First-principles data

ordered Mg<sub>0.5</sub>Cd<sub>0.5</sub>Se (space group P3m1, No. 156), neutral vacancy on the cadmium sublattice (site 1 of 3), 48 atoms/cell | PBEsol+D3(BJ) | theoretical largest gap near E<sub>F</sub> 1.116 eV | theoretical energy gap between occupied and unoccupied states 0.000 eV
Sn<sub>2</sub>GeSiO<sub>8</sub> (space group Imm2, No. 44), bismuth replacing tin (site 2 of 2), site fraction 1/8 | r²SCAN | theoretical largest gap near E<sub>F</sub> 1.210 eV | theoretical energy gap between occupied and unoccupied states 0.000 eV
Zn<sub>4</sub>Mg<sub>2</sub>S<sub>5</sub>Te (space group P3, No. 143), indium replacing magnesium (4-fold site), site fraction 1/6 | r²SCAN | theoretical largest gap near E<sub>F</sub> 1.713 eV | theoretical energy gap between occupied and unoccupied states 0.128 eV
titanite-type CaGe<sub>2</sub>O<sub>5</sub> (space group C2/c, No. 15), indium replacing germanium (4-fold site), site fraction 1/8 | HSE06 | theoretical largest gap near E<sub>F</sub> 2.860 eV | theoretical energy gap between occupied and unoccupied states 0.413 eV | M<sub>tot</sub> per cell 1 μB | largest local spin magnetic moment μ<sub>spin</sub> 0.253 μB
α-PbO (space group P4/nmm), Na substituting for Pb, 1 in 16 | rVV10 | theoretical largest gap near E<sub>F</sub> 1.375 eV | theoretical energy gap between occupied and unoccupied states 0.000 eV [measured: undoped PbO (α-PbO litharge, tetragonal, P4/nmm): band gap 1.92 eV]
Ba5Ta4O15 (space group P-3m1), Na substituting for Ba (site 1 of 3), 1 in 5 | LDA | theoretical largest gap near E<sub>F</sub> 2.928 eV | theoretical energy gap between occupied and unoccupied states 0.000 eV [measured: undoped Ba5Ta4O15 (P-3m1): band gap 3.98 eV (powder, UV-vis diffuse reflectance)]
PbNiK<sub>2</sub>N<sub>6</sub>O<sub>12</sub> (space group Fm-3, No. 202), selenium replacing nitrogen, site fraction 1/12 | LDA | theoretical largest gap near E<sub>F</sub> 0.501 eV | theoretical energy gap between occupied and unoccupied states 0.501 eV
Zn<sub>2</sub>CdMgO<sub>4</sub> (space group Pmm2, No. 25), neutral vacancy on the magnesium sublattice, 32 atoms/cell | HSE06 | theoretical largest gap near E<sub>F</sub> 1.250 eV | M<sub>tot</sub> per cell 2 μB | largest local spin magnetic moment μ<sub>spin</sub> 0.644 μB
baddeleyite-type TaNO, germanium replacing tantalum, site fraction 1/8 | HSE06 (remark: doubtful) | theoretical largest gap near E<sub>F</sub> 1.796 eV [measured: undoped TaNO (P21/c): band gap 2.4 eV]
InSc<sub>4</sub>YN<sub>6</sub> (space group Pm, No. 6), carbon replacing nitrogen (next to 1 In, 3 Sc and 2 Y), site fraction 1/12 | HSE12s | theoretical largest gap near E<sub>F</sub> 1.150 eV | theoretical energy gap between occupied and unoccupied states 0.000 eV
alpha-V<sub>2</sub>Cu<sub>3</sub>O<sub>8</sub> (space group P-1, No. 2), ruthenium replacing copper (5-fold site), site fraction 1/6 | r2SCAN+rVV10 | theoretical largest gap near E<sub>F</sub> 0.499 eV | theoretical energy gap between occupied and unoccupied states 0.000 eV [measured: undoped V2Cu3O8 (P-1): band gap 2.18 eV (powder, diffuse reflectance)]
3R-InAgO<sub>2</sub>, iron replacing indium, site fraction 1/7 | HSE06 (remark: doubtful: the run may have ended in a false, metastable or unconverged electronic or spin state) | theoretical largest gap near E<sub>F</sub> 1.708 eV | theoretical energy gap between occupied and unoccupied states 1.708 eV | M<sub>tot</sub> per cell 1 μB | largest local spin magnetic moment μ<sub>spin</sub> 1.026 μB [measured: undoped InAgO2 (α, delafossite, R-3m): band gap 1.92 eV]
Ca2LaFeO6 (space group R-3) | HSE06 (remark: not the ground state) | theoretical largest gap near E<sub>F</sub> 2.222 eV | theoretical energy gap between occupied and unoccupied states 2.222 eV | largest local spin magnetic moment μ<sub>spin</sub> 2.928 μB
c-Hf<sub>3</sub>N<sub>4</sub> | PBE0 | theoretical largest gap near E<sub>F</sub> 2.616 eV | theoretical energy gap between occupied and unoccupied states 2.616 eV [measured: band gap 1.8 eV (at an unstated temperature, by x-ray absorption and emission)]
IrBaNaH<sub>6</sub> (space group F-43m, No. 216), ruthenium replacing iridium, site fraction 1/4 | SCAN0 (remark: doubtful: the run may have ended in a false, metastable or unconverged electronic or spin state) | theoretical largest gap near E<sub>F</sub> 3.725 eV | theoretical energy gap between occupied and unoccupied states 3.725 eV
CrSbSe<sub>3</sub> (space group Pnma, No. 62), nickel replacing chromium, site fraction 1/8 | HSE06 | theoretical largest gap near E<sub>F</sub> 0.590 eV | theoretical energy gap between occupied and unoccupied states 0.256 eV | M<sub>tot</sub> per cell 22 μB | largest local spin magnetic moment μ<sub>spin</sub> 3.163 μB [measured: undoped CrSbSe3 (Pnma): band gap 0.7 eV (polycrystal, resistivity against temperature)]
Pb4Sn4SeTe7 (space group Cm) | HSE06 (remark: doubtful: the cell may not be fully relaxed) | theoretical largest gap near E<sub>F</sub> 0.549 eV | theoretical energy gap between occupied and unoccupied states 0.549 eV
AlGa<sub>5</sub>P<sub>2</sub>As<sub>4</sub> (space group Pmm2, No. 25) | DD-r2SCANH | theoretical largest gap near E<sub>F</sub> 2.035 eV | theoretical energy gap between occupied and unoccupied states 2.035 eV
ordered Sr<sub>0.75</sub>Ca<sub>0.25</sub>S (space group Cmmm, No. 65), tellurium replacing sulfur (next to 1 Ca and 5 Sr), site fraction 1/16 | M06-SX | theoretical largest gap near E<sub>F</sub> 3.304 eV | theoretical energy gap between occupied and unoccupied states 3.304 eV
Ga<sub>4</sub>GeSb<sub>2</sub>Te (space group I-42m, No. 121), aluminum replacing gallium, site fraction 1/16 | HSEsol | theoretical largest gap near E<sub>F</sub> 0.829 eV | theoretical energy gap between occupied and unoccupied states 0.829 eV
SnHfGe<sub>2</sub>O<sub>8</sub> (space group C2/m, No. 12), neutral vacancy on the oxygen sublattice (next to 2 Ge and 1 Sn), 36 atoms/cell | DD-RSH-CAM | theoretical largest gap near E<sub>F</sub> 4.222 eV | theoretical energy gap between occupied and unoccupied states 4.222 eV
Ag<sub>2</sub>SrS<sub>2</sub> (space group I4<sub>1</sub>/amd, No. 141) | HSE06 | theoretical largest gap near E<sub>F</sub> 3.031 eV | theoretical energy gap between occupied and unoccupied states 3.031 eV
Tl2LiSbCl6 (space group C2/m), Ti substitutional on Sb (TiSb), 1 in every 4 substituted | PBEsol (remark: doubtful) | theoretical largest gap near E<sub>F</sub> 1.839 eV
SnPS<sub>3</sub> (space group P2<sub>1</sub>/c, No. 14), carbon replacing phosphorus, site fraction 1/8 | HSE06 | theoretical largest gap near E<sub>F</sub> 2.147 eV | theoretical energy gap between occupied and unoccupied states 0.000 eV
Zn<sub>6</sub>Mg<sub>2</sub>S<sub>7</sub>Se (space group P3m1, No. 156) | PBEsol | theoretical largest gap near E<sub>F</sub> 1.615 eV | theoretical energy gap between occupied and unoccupied states 1.615 eV
BiSb<sub>2</sub>GaSe<sub>6</sub>, nanosheet | PBEsol | theoretical largest gap near E<sub>F</sub> 0.524 eV | theoretical energy gap between occupied and unoccupied states 0.524 eV
ordered In<sub>0.625</sub>Ga<sub>0.375</sub>N (space group Pm, No. 6), sulfur replacing nitrogen (site 7 of 8), site fraction 1/16 | MS0 | theoretical largest gap near E<sub>F</sub> 0.204 eV | theoretical energy gap between occupied and unoccupied states 0.000 eV
Ta<sub>2</sub>ZnO<sub>6</sub> (space group Imm2, No. 44), nitrogen replacing oxygen (site 2 of 3), site fraction 1/24 | PBEsol | theoretical largest gap near E<sub>F</sub> 2.014 eV | theoretical energy gap between occupied and unoccupied states 0.234 eV [measured: undoped Ta2ZnO6 (Pbcn): band gap 4.36 eV]
H2MnP2O7 (space group C2/c), As substituting for P, 1 in 8 | HSE06 | theoretical largest gap near E<sub>F</sub> 4.885 eV | theoretical energy gap between occupied and unoccupied states 4.885 eV | M<sub>tot</sub> per cell 20 μB | largest local spin magnetic moment μ<sub>spin</sub> 4.409 μB
Zn<sub>2</sub>Hg<sub>3</sub>CdTe<sub>6</sub> (space group Pm, No. 6) | GW (G₀W₀@r2SCAN) | theoretical largest gap near E<sub>F</sub> 0.596 eV | theoretical energy gap between occupied and unoccupied states 0.596 eV
La<sub>2</sub>MgGeO<sub>6</sub> (space group R-3, No. 148), nickel replacing germanium, site fraction 1/4 | mTASK | theoretical largest gap near E<sub>F</sub> 3.393 eV | theoretical energy gap between occupied and unoccupied states 2.474 eV
LiBr (space group F-43m, No. 216), neutral krypton at an interstitial site, 54 atoms/cell | HSE06 | theoretical largest gap near E<sub>F</sub> 5.233 eV | theoretical energy gap between occupied and unoccupied states 5.233 eV [measured: undoped LiBr (Fm-3m): band gap 7.6 eV]